compound & symmetry & system & method & remark & result & expt. \\
\hline
Cu2MgCa2 & Immm & - & PET-OMat-S (machine-learned potential) & without LO-TO splitting & highest optical phonon frequency at Γ 219 cm^-1 & - \\
Pt5CoFe & R3m & uniaxial strain ε = +1.5% along [0001] & PBEsol+DMFT & - & maximum PM-phase persistent d-shell moment 2.704 μ_B; maximum instantaneous local moment of a d shell 2.902 μ_B & - \\
GaRe5 & Cmmm & - & PBEsol & - & K_0 323 GPa & - \\
Ag7W & I4/mmm & - & PET-OMat-S (machine-learned potential) & - & G_VRH 31.98 GPa; Young's modulus E in the Hill approximation 87.01 GPa; elastic tensor component C11 138.4 GPa; elastic tensor component C12 78.66 GPa; elastic tensor component C13 95.69 GPa; elastic tensor component C33 117.8 GPa & - \\
MoNi5 & P-62m & at 10 GPa & PBEsol & - & D(E) averaged from about 0.2 eV below to about 0.2 eV above E_F 1.095 states/eV per atom & - \\
PbSbAsO6 & P312 & - & G0W0+BSE & - & BSE refractive index at 589 nm 2.104 & - \\
L12 AuTi3 & - & - & MACE-MPA-0 (machine-learned potential) & - & formation enthalpy -0.2 eV per atom & - \\
1T-platinum(IV) sulfide & P-3m1 & - & r²SCAN+D3(BJ) & - & cell volume per atom 19 A^3/atom & volume = 18.26 Å³/atom (diffraction) \\